First-principles data

A sheet of WMoS4 (+0.8% uniaxial strain along a shortest lattice vector) was studied in PET-OMat-S+D3(BJ) (machine-learned potential), where its energy relative to the unstrained cell equals 0.724 meV/atom and its uniaxial stress, positive in tension equals 0.987 N/m. Within PBE+D3(BJ), TaWP2Cl2 [P-6m2] is found to have a formation energy of -0.06 eV/atom. tetragonal Ba$_{2}$TiNbO$_{6}$ [P4/mmm] was studied in DFT-PBEsol, where its density of states within about 0.2 eV of the Fermi level equals 0.201 states/eV per atom. Experimentally, MnTe (F-43m) has a highest zone-centre phonon of 190 cm⁻¹ (film, 17 K, Raman scattering). Within DFT-PBEsol, cubic MnTe [Fm$\bar{3}$m] (remark: not the ground state; without LO-TO splitting) is found to have a highest zone-center phonon frequency of 164 cm-1. Within DFT-PBEsol, tetragonal WMoO$_{6}$ [P4mm] (ε$_{biax}$ = -2% in the (001) plane) is found to have a lattice constant a of 5.178 Å, a density of 5.693 g/cm³, a mean distance to the nearest neighbour of 1.788 Å and a longest distance from Mo to its first shell of neighbours of 1.863 Å. Within PET-OMat-S (machine-learned potential), FePb2TaO6 [C2/m] is found to have a shear modulus (Hill average) of 51.28 GPa, a Young's modulus (Hill average) of 126.4 GPa, a Poisson's ratio (Hill average) of 0.233, a longitudinal speed of sound in a polycrystal of 3.932 km/s, a transverse speed of sound in a polycrystal of 2.321 km/s and an elastic Debye temperature of 325.3 K. Within HSE06@PBE, orthorhombic Na$_{2}$Bi$_{2}$S$_{3}$Se [Imm2] is found to have a computed band gap of 1.13 eV. Within DFT (LDA), hexagonal VSSe [P6$_{3}$mc] (at the lattice parameters of SnSSe) is found to have a net magnetic moment of 0.35 μB/atom.